Calculated properties

formula & space group & case & method & remark & result & experiment \\
\hline
hexagonal CrP & P6$_{3}$/mmc, #194 & started as wurtzite & PET-OMat-S (machine-learned potential) & - & energy per atom referenced to the Pnma structure 445.4 meV/atom & - \\
rhombohedral Sn$_{3}$SiO$_{8}$ & R-3, #148 & - & rigid-ion Morse (force field) & - & minimum optical phonon frequency ω$_{min}$ at the Γ point (imaginary modes negative) 110.0 1/cm & - \\
tetragonal NiMnInAl & P4/mmm, #123 & +1% biaxial strain in the (001) plane & PBE & - & strain perpendicular to the (001) plane -1.222 % & - \\
trigonal Ge$_{7}$Si & P3m1, #156 & - & PBE & - & V/N 23 Å3/atom & - \\
cubic Ga$_{4}$ZnCdO$_{8}$ & F-43m, #216 & - & LDA & doubtful & harmonic average of the effective mass of holes over crystal directions 2.054 m0 & - \\
tetragonal Fe$_{2}$BaPAs & I4mm, #107 & +2.4% uniaxial strain along [110] & LAK & - & theoretical energy band gap 0.0 eV & - \\
GaS & - & sheet & PBE0@PBE & - & theoretical energy band gap 4.0 eV & - \\
monoclinic In$_{6}$Se$_{7}$ & P2$_{1}$/m, #11 & +2.4% biaxial strain in the (001) plane & PBEsol & - & theoretical E$_{g}$^dir 0.201 eV & unstrained In6Se7 (P21/m): smallest direct gap = 0.81 eV (20 K, microthermoreflectance) \\
WS$_{2}$ & - & two-dimensional crystal & rVV10 & - & valence band maximum below the vacuum level 5.8 eV & - \\
orthorhombic NiCu$_{2}$O$_{4}$ & Imma, #74 & - & PBE & - & V/N 10 Å3/atom & - \\
Hf4InAlC2 & P-6m2 & - & PET-OMat-S (machine-learned potential) & - & Hill-averaged shear modulus G$_{H}$ 90.70 GPa; Young's modulus (Voigt–Reuss–Hill average) 221.4 GPa; c$_{11}$ 265.9 GPa; c$_{12}$ 66.44 GPa; c$_{13}$ 70.10 GPa; c$_{33}$ 244.1 GPa & - \\
tetragonal SnMg$_{2}$SiN$_{4}$ & I-4, #82 & -1.5% biaxial strain in the (100) plane & PET-OMat-S (machine-learned potential) & - & V/N 12 Å3/atom & - \\
PbZnSeTe & R3m & - & MACE-MPA-0 (machine-learned potential) & - & formation energy -0.4 eV/atom & - \\
tetragonal HgPbS$_{2}$ & P-4m2, #115 & - & HSE06 & - & theoretical E$_{g}$^dir 1.667 eV & - \\
orthorhombic InGa$_{3}$N$_{4}$ & Cmmm, #65 & - & LDA & - & crystallographic density D$_{x}$ 7.941 g/cc; average distance from each atom to its closest neighbor 2.114 Å; lattice parameter a 6.087 Å; b-axis length 8.593 Å; c 3.038 Å; mean Ga-site bond distance (CN = 6) 2.127 Å & - \\
GeBi$_{2}$S$_{2}$Te$_{2}$ & - & two-dimensional crystal & PBEsol & - & lattice parameter a 4.097 Å; average distance from each atom to its closest neighbor 2.848 Å; thickness between the outermost atoms 10.45 Å & - \\
rhombohedral CuAsSe$_{2}$ & R3m, #160 & - & PET-OMAD-S (machine-learned potential) & - & formation energy 0.0 eV/atom & CuAsSe2 (phase not stated): formation enthalpy = -73.8 kJ/mol (298 K, EMF) \\
cubic La & Im-3m, #229 & - & PET-OMat-S (machine-learned potential) & - & V/N 39 Å3/atom & La (Fm-3m): volume = 37.30 Å³/atom (diffraction) \\
trigonal ZnHgSe$_{2}$ & P3m1, #156 & -2% uniaxial strain along [0001] & PBEsol & - & average strain perpendicular to the loading direction 0.654 % & - \\
rhombohedral NbTaLi$_{2}$O$_{6}$ & R-3, #148 & +2% biaxial strain in the (0001) plane & AM05 & - & conduction-band effective mass 0.60 m0 & - \\
orthorhombic GaRhTi$_{2}$ & Pmmm, #47 & - & PBEsol & - & formation energy -0.6 eV/atom & - \\
cubic SrF$_{2}$ & Fm-3m, #225 & -2% biaxial strain in the (110) plane & PET-OMat-S (machine-learned potential) & - & strain energy 4.892 meV/atom; mean in-plane stress (negative in compression) -2.389 GPa & - \\
trigonal InB$_{2}$P$_{3}$ & P3m1, #156 & - & PET-MAD-S 1.6 (machine-learned potential) & - & c$_{11}$ 212.2 GPa; c$_{12}$ 64.74 GPa; c$_{13}$ 11.21 GPa; c$_{33}$ 51.64 GPa; c$_{44}$ -19.50 GPa & - \\
RuO2 & P42/mnm & - & HSEsol & - & theoretical energy band gap 0.0 eV & band gap = 0 eV (a metal, no gap) \\